rhombohedral perovskite KNbO$_{3}$, uniaxial strain ε = -0.5% along [11$\bar{2}$0] by HSE06@PBE → calculated E$_{g}$^dir 5.108 eV
HfGeSi2O8 (Pmmm) by GGA-PBEsol → calculated E$_{g}$^dir 1.754 eV
B1 MgO, biaxial ε$_{∥}$ = +4.5%, (111) plane by GW (G0W0 from PBE) → calculated E$_{g}$^dir 6.016 eV [expt.: unstrained MgO (magnesia, Fm-3m): band gap 7.8 eV]
calcium aluminum zirconium oxide (CaAl$_{2}$ZrO$_{6}$) (R32, No. 155) by LDA → calculated E$_{g}$^dir 3.610 eV
ordered Sn$_{0.2}$Si$_{0.8}$C (I$\bar{4}$, No. 82), at 3 GPa by PBE0@PBE → calculated E$_{g}$^dir 3.636 eV
GeSi2 (I-4m2), -2% uniaxial strain along [001] by HSE06@PBE → calculated E$_{g}$^dir 0.864 eV
In$_{2}$Ge$_{2}$O$_{7}$ (Fd$\bar{3}$m, No. 227), under biaxial strain of +1% in the (110) plane, other dimensions fixed by PBEsol0 → calculated E$_{g}$^dir 3.550 eV [expt.: unstrained In2Ge2O7 (C2/m): band gap 4.43 eV]
MoSSe, nanosheet by LDA (VWN) → calculated E$_{g}$^dir 1.570 eV
SnGe$_{4}$SiN$_{8}$ (Pm, No. 6), uniaxial strain ε = -2.4% along [100] by GGA-PBEsol → calculated E$_{g}$^dir 1.948 eV
SnGeSi$_{6}$O$_{16}$ (C2, No. 5) by HSE06@PBE → calculated E$_{g}$^dir 5.857 eV
In3AlN4 (C2/m), -1% uniaxial strain along [010] by GGA-PBE → calculated E$_{g}$^dir 0.774 eV
ordered Sn$_{0.5}$Si$_{0.5}$C (P$\bar{4}$m2, No. 115), biaxial ε$_{∥}$ = -3%, (110) plane by GW (G0W0 from PBE) → calculated E$_{g}$^dir 2.602 eV
silver sulfide (Ag$_{2}$S) (Cmcm, No. 63), biaxial ε$_{∥}$ = -0.5%, (001) plane by RPBE → calculated E$_{g}$^dir 1.290 eV [expt.: unstrained Ag2S (P21/c): band gap 1.0 eV (300 K)]
GaAlN2 (Pm), +0.75% biaxial strain in the (100) plane by PW91 → calculated E$_{g}$^dir 2.184 eV
Al5Ga3Te4Se4, sheet, -0.8% biaxial strain in its plane by HSE06@PBE → calculated E$_{g}$^dir 1.836 eV
MgZnO2 (R-3m) by HSE06@PBE → calculated E$_{g}$^dir 4.844 eV [expt.: MgZnO2 (alloy, P63mc): band gap 4.5 eV (film)]
Mo2Se3Te (Pmm2), -0.75% biaxial strain in the (010) plane by HSE06@PBE → calculated E$_{g}$^dir 1.286 eV [expt.: Mo2Se3Te (alloy, P63/mmc): optical gap 1.42 eV (1 layer, photoluminescence peak)]
Al2PAs (R3m), +1.2% biaxial strain in the (0001) plane by GGA-PBE → calculated E$_{g}$^dir 2.073 eV
molybdenum selenide (MoSe$_{2}$), nanosheet by LDA → calculated E$_{g}$^dir 1.630 eV
sodium aluminum phosphide (Na$_{3}$AlP$_{2}$) (C2/c, No. 15), under biaxial strain of -4.5% in the (001) plane, other dimensions fixed by r²SCAN → calculated E$_{g}$^dir 2.366 eV
ordered InSe$_{0.5}$S$_{0.5}$ (P$\bar{6}$m2, No. 187), under biaxial strain of +2% in the (0001) plane, other dimensions fixed by PBE0@PBE → calculated E$_{g}$^dir 1.608 eV
K2CuAs (Cmcm), at 4.5 GPa by PBEsol0 → calculated E$_{g}$^dir 2.648 eV
ordered CsCl$_{0.75}$Br$_{0.25}$ (Pmmm, No. 47) by WC → calculated E$_{g}$^dir 4.744 eV
SnHf3O8 (P3m1) by HSE06@PBE → calculated E$_{g}$^dir 5.546 eV
ZnSnO2 (P4/nmm) by r²SCAN → calculated E$_{g}$^dir 1.672 eV
lead aluminum hafnium oxide (PbAl$_{2}$HfO$_{6}$) (I$\bar{4}$2m, No. 121) by WC → calculated E$_{g}$^dir 3.330 eV
rubidium titanium fluoride (Rb$_{3}$TiF$_{7}$) (P4/mbm, No. 127), ε = -1.5% along [100], all other strain components zero by GGA-PBE → calculated E$_{g}$^dir 3.100 eV
cubic RbZnF$_{3}$, under biaxial strain of +1.5% in the (111) plane, other dimensions fixed by HSE06@PBE → calculated E$_{g}$^dir 6.797 eV
rutile GeO$_{2}$ (P4$_{2}$/mnm, No. 136), at 7.5 GPa by GW (G0W0 from LDA) → calculated E$_{g}$^dir 4.150 eV [expt.: GeO2 (rutile, P42/mnm) at ambient pressure: band gap 4.68 eV]
Mg3P2 (Pn-3m), -1.5% biaxial strain in the (111) plane by HSE06@PBE → calculated E$_{g}$^dir 1.804 eV [expt.: unstrained Mg3P2 (Ia-3): band gap 1.6 eV (approximate value)]
lead tin titanium oxide (Pb$_{2}$SnTiO$_{6}$) (P4/mmm, No. 123) by GGA-PBE → calculated E$_{g}$^dir 2.227 eV
ordered RuGe$_{0.5}$Si$_{0.5}$ (P2$_{1}$, No. 4) by GGA-PBEsol → calculated E$_{g}$^dir 0.288 eV [expt.: RuGe0.5Si0.5 (alloy, P213): band gap 0.2 eV (electrical transport)]